Ta2Zn3Al14Si (C2/m) was studied in DFT (r2SCAN), where its volume equals 15.7 Å³/atom. Within r²SCANh, Ru₂SiO₄ (Fd-3m, cubic) is found to have a volume of 10.2 Å³/atom. Within DFT (r2SCAN), CaLaAgSeS₂ (Imm2, orthorhombic) is found to have a volume of 25.0 Å³/atom. Within r²SCAN+rVV10, LiNb₃SbBr₃Cl₄ (P3m1, trigonal) is found to have a volume of 24.4 Å³/atom. Within DFT (r2SCAN), NaCaI₃ (R3c, rhombohedral) is found to have a volume of 39.4 Å³/atom. HoCo₃B₂ (P6/mmm, hexagonal) was studied in DFT (r2SCAN), where its volume equals 10.6 Å³/atom. As measured, it has a volume of 10.99 Å³/atom (diffraction). Within DFT (r2SCAN), La2BiO2 (Cmcm) is found to have a volume of 23.7 Å³/atom. Pt₂TaO₆ (P4₂/mnm, tetragonal) was studied in DFT (r2SCAN), where its volume equals 11.5 Å³/atom. Within DFT (r2SCAN), LiMo₃N₄ (Pc, monoclinic) is found to have a volume of 9.7 Å³/atom. In₄Se₅ (P-3m1, trigonal) was studied in DFT (r2SCAN), where its volume equals 25.9 Å³/atom. Within r²SCAN+rVV10, In₂GeCl₆ (Fm-3m, cubic) is found to have a volume of 24.9 Å³/atom. Within r²SCAN+rVV10, Ca2PrAs2Br (P-3m1) is found to have a volume of 27.9 Å³/atom.